Computed values

BaMgOS [#186] / HSE06 / theoretical electronic band gap: 4.58 eV
EuC2 [I4/mmm] / PBEsol+U+SOC / theoretical electronic band gap: 0.00 eV
Ta-Al compound TaAl [#129] / r2SCAN+SOC / theoretical electronic band gap: 0.00 eV; vs expt.: TaAl (phase not stated): band gap = 0 eV (metallic, no gap)
sodium magnesium tin telluride Na2MgSnTe4 [#10] / r2SCAN+SOC / theoretical electronic band gap: 0.00 eV
CuHg2BS4 [#82], under uniaxial strain of -0.75% in the [100] direction / WC (remark: doubtful: the gap is so narrow that the bands may be crossed or inverted) / theoretical electronic band gap: 0.12 eV
tungsten molybdenum aluminum carbide WMo2AlC2 [#194] / r2SCAN-L / theoretical electronic band gap: 0.00 eV
hafnium nitride [#194], cell parameters taken from NbN / SCAN / theoretical electronic band gap: 0.00 eV; vs expt.: unstrained HfN (Fm-3m): band gap = 0 eV (a metal, no gap)
15R-ZnS [R3m], +0.8% biaxial strain in the (0001) plane / PBEsol / theoretical electronic band gap: 2.12 eV; vs expt.: unstrained ZnS (β (cubic)): band gap = 3.6 eV (direct)
beryllium mercury telluride BeHg3Te4 [#121] / r2SCANh / theoretical electronic band gap: 0.89 eV
Pd-Al-In compound Pd9AlIn2 [#71], (001) in-plane biaxial strain of +2.4% / HSEsol / theoretical electronic band gap: 0.00 eV
NbTe2Br2 [#2] / M06-HF / theoretical electronic band gap: 5.87 eV
Ag2CdSiS4 [#31], (010) in-plane biaxial strain of +1.6% / mTASK / theoretical electronic band gap: 2.66 eV; vs expt.: unstrained Ag2CdSiS4 (Pmn21): band gap = 2.56 eV (powder, diffuse reflectance)
thallium gallium aluminum arsenide TlGa3Al2As6 [#156] / HSE06 / theoretical electronic band gap: 0.61 eV
copper metasilicate [#51], under uniaxial strain of -1.5% in the [010] direction / HSE06+D3(BJ) (remark: not the ground state) / theoretical electronic band gap: 3.80 eV; vs expt.: unstrained CuSiO3 (dehydrated dioptase, R-3): band gap = 3.52 eV (powder, 300 K, UV-VIS reflectance)
Cd5HgTe6 [P31m] / HSE06 / theoretical electronic band gap: 1.26 eV
ordered Ga0.5Al0.5As0.25Sb0.75 [#8] / DD-r2SCANH / theoretical electronic band gap: 1.14 eV
Rb2Na2MgZn3As4 [Fmm2] / vdW-DF2 / theoretical electronic band gap: 0.00 eV
ordered GeS0.25Se0.25Te0.5 [#160] / EV93 / theoretical electronic band gap: 0.44 eV
tin monosulfide [#36], (001) in-plane biaxial strain of -1.5% / HSE06 / theoretical electronic band gap: 1.46 eV; vs expt.: unstrained SnS (Pnma): band gap = 1.06 eV (single crystal, XPS and inverse photoemission)
indium gold antimonide In4AuSb5 [#44], cell parameters taken from In4GaSb5 / HSE12s / theoretical electronic band gap: 0.00 eV
strontium iridium rhodium selenide SrIrRhSe6 [#149] / HSE06 / theoretical electronic band gap: 0.00 eV
ordered Ga0.5Al0.5N [#129], shear strain of +3% between the [110] and [001] directions / TASK / theoretical electronic band gap: 3.41 eV
In3Ga2As5 [Imm2], on the lattice of In3Ga2P5 / PBEsol / theoretical electronic band gap: 0.41 eV
ordered RbIn0.5Ga0.5H2 [#38], cell parameters taken from K2InGaH4 / HISS / theoretical electronic band gap: 1.91 eV